Calculated properties

SrZrNi4P4 [C2/m], neutral Ni-on-P antisite (site 1 of 2), 30-atom cell; r2SCAN; near-Fermi-level density of states (DOS, window half-width ≈ 0.4 eV): 0.449 states/eV per atom
NaCl-type gallium(III) nitride; CHGNet 0.3.0 (machine-learned potential); mean atomic volume: 9.8 Å³/atom [lab value: GaN (P63mc): volume 11.52 Å³/atom (diffraction)]
PdSi [P213], (001) surface, 9.8 Å film; PBE; average nearest-neighbor distance: 2.493 angstrom; geometric slab thickness excluding atomic radii: 8.072 angstrom; minimum interatomic distance: 2.418 angstrom
ilmenite-type lithium metatantalate, (0001)-oriented surface, 14.5 Å film; PBE; average nearest-neighbor distance: 1.953 angstrom; geometric slab thickness excluding atomic radii: 12.68 angstrom; minimum interatomic distance: 1.914 angstrom
Cd3SSe2 [#36]; PBEsol; mean atomic volume: 27.0 Å³/atom
HfSTe [#156], As-on-S substitution, 1 in 9; PET-OMat-S (machine-learned potential) (remark: doubtful: it includes the strain energy of another functional's geometry); substitution energy E_sub: 1.77 eV
alpha-tin(II) selenide [#62], 2D sheet, 3 layers; HSE06@PBE; calculated band-gap energy: 1.20 eV [lab value: SnSe (alpha phase, Pnma): band gap 1.4 eV (few layers, film, 6 layers, 4.2 K, scanning tunneling spectroscopy)]
AgSn2 [#225], neutral Sn vacancy, 24-atom cell; PBEsol; near-Fermi-level density of states (DOS, window half-width ≈ 0.4 eV): 0.457 states/eV per atom